DFT results

Task: estimate the r2SCAN-L result for In3GaAl3P7 (space group #160).
Answer: theoretical smallest direct gap 1.361 eV

Q: What does GGA-PBEsol give for BaPbSn2O6 (space group #155)?
A: The volume is 13.8 Å³ per atom.

Task: estimate the r²SCAN result for TaAg (space group #123).
Answer: density 13.88 g/cm³, mean distance to the nearest neighbour 2.825 Å, lattice constant a 2.825 Å, lattice constant c 4.329 Å and mean distance from the Ag site to its 12 nearest neighbours 2.905 Å

Q: What does PET-OMAD-S (machine-learned potential) give for Ti6TlInN2 (space group #123)?
A: The energy of formation is -0.96 eV per atom.

Q: What does MS1 give for Mg3La3Pt2Pd (space group #189)?
A: The energy of formation is -0.85 eV per atom.

Q: What does GGA-PBEsol give for Ni3AuCu2Sn2 (space group #38)?
A: The volume is 13.9 Å³ per atom.

Q: What does r²SCAN give for monoclinic indium orthoniobate (+0.8% uniaxial strain along [100])?
A: The volume is 12.1 Å³ per atom.
Experiment gives unstrained InNbO4 (P2/c) a volume of 11.96 Å³/atom (diffraction).

Task: estimate the GGA-PBEsol result for Mn5Si3 (space group #193) (-1% biaxial strain in the (0001) plane) (remark: doubtful: the average over energy may be far from the value at the Fermi level itself, and can even change the other way).
Answer: density of states within about 0.4 eV of the Fermi level 1.176 states/eV per atom

Task: estimate the r²SCAN result for AsNi2GaO6 (space group #146) (on the lattice of SbNi2GaO6).
Answer: net moment 0.00 μB per atom

Task: estimate the PET-OMat-S (machine-learned potential) result for Fe3CoSi4 (space group #146).
Answer: energy of formation -0.53 eV per atom

Task: estimate the GGA-PBEsol result for 51R-SiC (space group R3m).
Answer: energy of formation -0.27 eV per atom
Measurements on SiC (cubic, beta, F-43m) find a formation enthalpy of -0.338 eV/atom (298.15 K).

Task: estimate the GGA-PBEsol result for Ba2BiVN4 (space group #99).
Answer: lattice constant a 4.021 Å, lattice constant c 8.720 Å, density 6.958 g/cm³ and mean distance to the nearest neighbour 2.203 Å